Computed values

| crystal | symmetry | case | experiment | functional | result |
|---|---|---|---|---|---|
| MoSi2-type PdTi2 | #139 | lanthanum incorporated on the titanium sublattice, 10% La | - | r2SCAN | unit-cell edge length a 3.188 angstrom; cell parameter along the c axis 10.03 angstrom; avg. dopant–NN distance (14 neighbors) 3.104 angstrom; change in cell volume per atom 6.654 % |
| Mo4W2Ta3 | #164 | - | - | r2SCAN | unit-cell edge length a 4.517 angstrom; cell parameter along the c axis 8.321 angstrom |
| Sn2AuSb | #160 | - | - | r2SCAN | unit-cell edge length a 4.223 angstrom; cell parameter along the c axis 20.56 angstrom; density 8.725 g/cm^3; mean distance to the closest neighbouring atom 2.903 angstrom; minimum distance between any two atoms 2.828 angstrom |
| Sr3TiAl2O9 | P-3m1 | Zn substituting for Al, 1 in 6 | - | r2SCAN | unit-cell edge length a 5.443 angstrom; cell parameter along the c axis 6.675 angstrom; avg. dopant–NN distance (6 neighbors) 1.994 angstrom; change in cell volume per atom 1.322 % |
| Sn2AuCo | #164 | iron incorporated on the cobalt sublattice, 1 in 9 | - | r2SCAN | unit-cell edge length a 4.108 angstrom; cell parameter along the c axis 5.320 angstrom; avg. dopant–NN distance (8 neighbors) 2.674 angstrom; change in cell volume per atom 0.852 % |
| CoFe2Mn2 | #139 | - | - | PBEsol | unit-cell edge length a 2.764 angstrom; cell parameter along the c axis 14.21 angstrom |
| BaSbGaS4 | #11 | selenium incorporated on the sulfur sublattice (site 1 of 3), 1 in 16 | - | PBEsol | unit-cell edge length a 6.731 angstrom; b lattice parameter 6.682 angstrom; cell parameter along the c axis 8.426 angstrom; average nearest-neighbor distance at the doped site 2.335 angstrom; change in cell volume per atom 0.357 % |
| Ba2SiSe4 | #11 | tin incorporated on the silicon sublattice, 1 in 4 | - | HSE06 | unit-cell edge length a 7.124 angstrom; b lattice parameter 7.131 angstrom; cell parameter along the c axis 9.191 angstrom; avg. dopant–NN distance (4 neighbors) 2.503 angstrom; change in cell volume per atom 2.283 % |
| Ga2ZnHf | #123 | - | - | PBEsol | unit-cell edge length a 4.030 angstrom; density 9.912 g/cm^3; mean distance to the closest neighbouring atom 2.823 angstrom; mean interatomic distance between hafnium and its 12 nearest neighbouring atoms 2.832 angstrom |
| InGaNSb | Pmn21 | O substituting for N, 1 in 8 | - | r2SCAN | unit-cell edge length a 3.895 angstrom; b lattice parameter 6.820 angstrom; cell parameter along the c axis 6.444 angstrom; average nearest-neighbor distance at the doped site 1.927 angstrom; change in cell volume per atom 0.889 % |
| PdSe | #160 | - | PdSe (P42/m): density = 7.8 g/cm³ | r2SCAN | unit-cell edge length a 10.73 angstrom; cell parameter along the c axis 3.477 angstrom; density 7.999 g/cm^3; mean distance to the closest neighbouring atom 2.540 angstrom; minimum distance between any two atoms 2.540 angstrom |
| LaVNiP2 | I-4m2 | Sr substituting for La, 1 in 5 | - | r2SCAN | unit-cell edge length a 3.859 angstrom; cell parameter along the c axis 11.74 angstrom; avg. dopant–NN distance (16 neighbors) 3.357 angstrom; change in cell volume per atom 0.526 % |
| In3Au2 | #164 | - | - | r2SCAN | unit-cell edge length a 4.568 angstrom; cell parameter along the c axis 6.430 angstrom |
| Zr5TaGe4 | P4/m | - | - | r2SCAN | unit-cell edge length a 7.083 angstrom; cell parameter along the c axis 3.772 angstrom |
| AlIn2Sc5 | #69 | - | - | r2SCAN | unit-cell edge length a 6.265 angstrom; b lattice parameter 6.266 angstrom; cell parameter along the c axis 18.05 angstrom |
| Ga5Mn6 | #194 | germanium incorporated on the gallium sublattice (next to 9 Mn), 1 in 20 | - | PBEsol | unit-cell edge length a 8.057 angstrom; cell parameter along the c axis 4.997 angstrom; avg. dopant–NN distance (9 neighbors) 2.563 angstrom; change in cell volume per atom 0.044 % |
| PtRuTa2 | #139 | iron incorporated on the ruthenium sublattice, 1 in 8 | - | r2SCAN | unit-cell edge length a 4.061 angstrom; cell parameter along the c axis 7.681 angstrom; avg. dopant–NN distance (12 neighbors) 2.792 angstrom; change in cell volume per atom -0.571 % |
| rhombohedral NbKO3 | #160 | lead incorporated on the potassium sublattice, 1 in 7 | - | r2SCAN | unit-cell edge length a 5.664 angstrom; cell parameter along the c axis 6.942 angstrom; avg. dopant–NN distance (12 neighbors) 2.808 angstrom; change in cell volume per atom -1.169 % |
| Tl13Na3K8 | #166 | - | a = 11.089, c = 23.154 Å (X-ray diffraction) | r2SCAN | unit-cell edge length a 11.13 angstrom; cell parameter along the c axis 23.37 angstrom |
| MgTiTa | P4/nmm | - | - | r2SCAN | unit-cell edge length a 3.284 angstrom; cell parameter along the c axis 10.69 angstrom; density 7.293 g/cm^3; mean distance to the closest neighbouring atom 2.878 angstrom; minimum distance between any two atoms 2.789 angstrom |
| AlFeGe | #107 | - | - | r2SCAN | unit-cell edge length a 3.154 angstrom; cell parameter along the c axis 7.829 angstrom |
| CoBaP2O7 | #2 | - | a = 5.323 Å (diffraction, on the paper's own axes) | r2SCAN | unit-cell edge length a 5.320 angstrom; b lattice parameter 7.350 angstrom; cell parameter along the c axis 7.596 angstrom |
| Nb2Cd2O7 | #12 | - | Nb2Cd2O7 (cubic, Fd-3m): density = 6.28 g/cm³ (298 K) | r2SCAN | unit-cell edge length a 6.822 angstrom; b lattice parameter 9.339 angstrom; cell parameter along the c axis 5.447 angstrom; density 5.094 g/cm^3; mean distance to the closest neighbouring atom 1.927 angstrom; conventional-cell β 100.9 deg |
| Ga3Ta2Hf3 | #193 | germanium incorporated on the gallium sublattice, 1 in 12 | - | r2SCAN | unit-cell edge length a 7.877 angstrom; cell parameter along the c axis 5.429 angstrom; avg. dopant–NN distance (11 neighbors) 2.875 angstrom; change in cell volume per atom -0.118 % |
| D019 InNi3 | - | rhodium incorporated on the indium sublattice, 1 in 6 | - | PBEsol | unit-cell edge length a 5.207 angstrom; cell parameter along the c axis 4.178 angstrom; avg. dopant–NN distance (12 neighbors) 2.548 angstrom; change in cell volume per atom -1.887 % |
| Sn2InMg9 | #123 | - | - | r2SCAN | unit-cell edge length a 4.448 angstrom; cell parameter along the c axis 13.44 angstrom |
| Mo4Nb5 | #139 | - | - | r2SCAN | unit-cell edge length a 9.709 angstrom; cell parameter along the c axis 3.216 angstrom; density 9.293 g/cm^3; mean distance to the closest neighbouring atom 2.764 angstrom; minimum distance between any two atoms 2.755 angstrom |
| Hf2ZrCo3 | P4/mmm | - | - | PBEsol | unit-cell edge length a 3.116 angstrom; cell parameter along the c axis 9.405 angstrom; density 11.36 g/cm^3; mean distance to the closest neighbouring atom 2.688 angstrom; minimum distance between any two atoms 2.672 angstrom |
| Al4Ir2Mn | #166 | - | - | r2SCAN | unit-cell edge length a 4.229 angstrom; cell parameter along the c axis 20.21 angstrom; density 8.708 g/cm^3; mean distance to the closest neighbouring atom 2.516 angstrom; minimum distance between any two atoms 2.479 angstrom |
| fluorite-type PtSn2 | Fm-3m | Sc substituting for Sn, 1 in 16 | - | r2SCAN | unit-cell edge length a 6.460 angstrom; avg. dopant–NN distance (4 neighbors) 2.756 angstrom; change in cell volume per atom -0.952 % |
| WSrO4 | #15 | - | - | r2SCAN | unit-cell edge length a 7.682 angstrom; b lattice parameter 11.93 angstrom; cell parameter along the c axis 5.432 angstrom |
| Sc4Rh2NiGa | R-3m | Y substituting for Sc (next to 1 Ga, 3 Ni, 4 Rh and 6 Sc), 1 in 16 | - | r2SCAN | unit-cell edge length a 4.589 angstrom; cell parameter along the c axis 22.58 angstrom; avg. dopant–NN distance (14 neighbors) 3.040 angstrom; change in cell volume per atom 1.298 % |